DFT results

Compound  Symmetry  Case  observed  Theory  Remark  Highest zone-center phonon frequency [cm⁻¹]
RbGe2AsBr2  P-6m2  -  -  PET-OMat-S (machine-learned potential)  without LO-TO splitting  205
lanthanum orthoniobate (LaNbO<sub>4</sub>)  P-4m2, No. 115  -  LaNbO4 (C2/c): highest zone-centre phonon = 803 cm⁻¹ (at room temperature, by Raman spectroscopy, on a polycrystal)  SevenNet-0 (machine-learned potential)  without LO-TO splitting  631
gallium monoselenide (GaSe)  C2/m, No. 12  -  GaSe (ε, P-6m2): highest zone-centre phonon = 308.6 cm⁻¹ (298 K, A1' mode, Raman)  rev-vdW-DF2  without LO-TO splitting  290
Na<sub>2</sub>MgZnAs<sub>2</sub>  P-4m2, No. 115  +1% biaxial strain parallel to (001)  -  GGA-PBEsol  without LO-TO splitting  301
NbTi<sub>3</sub>Si<sub>2</sub>Ge<sub>2</sub>  Pmmm, No. 47  -  -  GGA-PBE  without LO-TO splitting  358
zinc germanium dinitride (ZnGeN<sub>2</sub>)  P3m1, No. 156  -  ZnGeN2 (Pna21): highest zone-centre phonon = 785.9 cm⁻¹ (single crystal, polarized micro-Raman)  GGA-PBE  without LO-TO splitting  744
lithium indium ditelluride (LiInTe<sub>2</sub>)  R-3m, No. 166  -  -  GGA-PBEsol  without LO-TO splitting  235
NiMgTi<sub>2</sub>O<sub>6</sub>  R3, No. 146  -  -  rigid-ion Morse (force field)  without LO-TO splitting  799
hcp metallic silver  -  -  -  EAM (force field)  without LO-TO splitting  166
Ti2NbMoO8  Pm  -  -  PET-OMat-S (machine-learned potential)  without LO-TO splitting  767
C1b MnPtSn  -  -  -  r²SCAN  without LO-TO splitting  184
molybdenum rhenium sulfide Mo3ReS8  Pmm2  -  -  GFN1-xTB (tight binding)  doubtful: it relaxed to a cell whose proportions differ from the given one's by over 8%; without LO-TO splitting  402
TlBiTeSe  C2/m, No. 12  -  -  AM05  without LO-TO splitting  135
ordered Hf<sub>0.5</sub>Zr<sub>0.5</sub>  P-6m2, No. 187  (0001) biaxial strain, ε<sub>∥</sub> = -4.5%, ε<sub>⊥</sub> = 0  -  GGA-PBEsol  without LO-TO splitting  171
copper indium ditelluride (CuInTe<sub>2</sub>)  P3m1, No. 156  -  -  GGA-PBE  without LO-TO splitting  182
Lu<sub>3</sub>TaO<sub>7</sub>  Cmmm, No. 65  -  -  SevenNet-l3i5 (machine-learned potential)  without LO-TO splitting  785
MgHfAgTl  F-43m, No. 216  -  -  PET-OMat-S (machine-learned potential)  without LO-TO splitting  194
wurtzite GaP  P63mc  +0.5% uniaxial strain along [11-20]  unstrained GaP (zinc blende, F-43m): highest zone-centre phonon = 367 cm⁻¹ (Raman spectroscopy)  GGA-PBEsol  without LO-TO splitting  366
Al<sub>2</sub>AsPO<sub>8</sub>  P222, No. 16  -  -  SevenNet-l3i5+D3(BJ) (machine-learned potential)  without LO-TO splitting  1057
Pt<sub>3</sub>Pd<sub>2</sub>Ni<sub>3</sub>Si<sub>4</sub>  Pm, No. 6  -  -  MACE-MPA-0 (machine-learned potential)  without LO-TO splitting  410
rock-salt lanthanum monophosphide  -  -  -  SevenNet-l3i5 (machine-learned potential)  without LO-TO splitting  149
ordered GeS<sub>0.5</sub>Se<sub>1.5</sub>  C2, No. 5  -  -  PET-MAD-S 1.6 (machine-learned potential)  without LO-TO splitting  357
Ge3C  P3m1  -  -  GFN1-xTB (tight binding)  without LO-TO splitting  499
SnPb<sub>3</sub>S<sub>4</sub>  Pm-3m, No. 221  -  -  GGA-PBEsol  without LO-TO splitting  130
Cr<sub>3</sub>Re  P4/mmm, No. 123  -  -  GGA-PBEsol  without LO-TO splitting  331
AlBCS  P3m1, No. 156  -  -  rVV10  without LO-TO splitting  855
Ba<sub>2</sub>YCo<sub>4</sub>O<sub>8</sub>  Cmmm, No. 65  -  -  MACE-MPA-0 (machine-learned potential)  without LO-TO splitting  504
CdCl2  -  sheet  -  PBEsol+D3  without LO-TO splitting  248
Hf<sub>3</sub>TaC<sub>4</sub>  Pm-3m, No. 221  -  -  MACE-MPA-0 (machine-learned potential)  without LO-TO splitting  613
cassiterite (tin(IV) oxide)  -  +1.5% axial strain in the [001] direction  unstrained SnO2 (rutile, P42/mnm): highest zone-centre phonon = 777 cm⁻¹ (single crystal, B2g mode)  GGA-PBEsol  without LO-TO splitting  730
CdHgBe<sub>2</sub>S<sub>4</sub>  P3m1, No. 156  -  -  GGA-PBEsol  without LO-TO splitting  614
KSrCO<sub>3</sub>F  P-6m2, No. 187  +2% biaxial strain parallel to (11-20)  -  GGA-PBE  without LO-TO splitting  1403